MnFe3Au2C2 (space group Pm, #6) | PBEsol | bulk modulus 209 GPa
Ni5Pt3Al2 (space group Pm) | PET-OMat-S (machine-learned potential) | bulk modulus 196 GPa
InSiS3 (space group P-31m, #162) | rVV10 | bulk modulus 36 GPa
ordered InP0.875As0.125 (space group R3m, #160) | PBEsol | bulk modulus 65 GPa
ordered In0.5Al0.5P0.5Sb0.5 (space group P2221, #17) | PBEsol | bulk modulus 60 GPa
RbY2TlS4 (space group P-6m2, #187) | PET-OMat-S (machine-learned potential) | bulk modulus 43 GPa
Pb2CGe (space group P63mc, #186) | PET-MAD-S 1.6 (machine-learned potential) | bulk modulus 55 GPa
InScGaY2N5 (space group Cm, #8) | PET-MAD-S 1.6 (machine-learned potential) | bulk modulus 130 GPa
NaN3 (space group I4/mcm, #140) | optPBE-vdW | bulk modulus 34 GPa [experiment: NaN3 (C2/m): bulk modulus 17.56 GPa (equation of state)]
ordered HfCuSiAs0.5P0.5 (space group P4mm, #99) | HSE06 | bulk modulus 140 GPa
Ta2CuAl5 (space group P4/mmm) | PET-OMAD-S (machine-learned potential) | bulk modulus 126 GPa
MgHfIrAl (space group F-43m, #216) | BEEF-vdW | bulk modulus 144 GPa